{"formula": "monoclinic MoSeTe", "sg": "No. 12", "case": "atomically thin sheet, 1-layer-thick film", "xc": "GLLB-SC", "computed Eg (direct) [eV]": 1.687}
{"formula": "SnGeSi4", "sg": "Imm2", "case": "(010) surface, 6.0 Å film, hydrogen-capped", "xc": "DFT (r2SCAN)", "ionisation energy [eV]": 4.29}
{"formula": "orthorhombic AgNiAu2Sn2", "sg": "No. 63", "xc": "DFT (PBE)", "heat of formation [eV/atom]": -0.08}
{"formula": "Co", "case": "(110) film, about 9 Å thick, with Pd for the outermost Co", "xc": "DFT (PBEsol)", "vacuum work function [eV]": 4.78}
{"formula": "orthorhombic ZrSSe", "sg": "No. 74", "case": "point defect v_Se^{0}, 24 atoms/cell", "xc": "DFT (r2SCAN)", "computed largest spacing between adjacent energy levels near the Fermi level [eV]": 0.922, "computed gap between the highest occupied and lowest unoccupied levels [eV]": 0.000, "experiment": "undoped ZrSSe (alloy, P-3m1): band gap = 1.32 eV (optical absorption)"}
{"formula": "CrSBr", "sg": "Pmmn", "case": "sheet, 2 layers", "xc": "rSCAN", "net spin moment [Bohr magnetons per atom]": 1.00}
{"formula": "NiFe", "sg": "R-3m", "case": "neutral Fe-on-Ni antisite, 32-atom cell", "xc": "DFT (r2SCAN)", "average DOS within approximately ±0.4 eV of the Fermi level [states/eV per atom]": 0.866, "electron spin polarization in an energy window around EF [%]": -70.01, "net spin magnetisation per cell [μ_B]": 58.72, "maximum site-projected spin moment [μ_B]": 2.916}
{"formula": "δ3-MoN", "case": "point defect O_i^{0}, 32 atoms/cell", "xc": "rVV10", "average DOS within approximately ±0.4 eV of the Fermi level [states/eV per atom]": 0.421}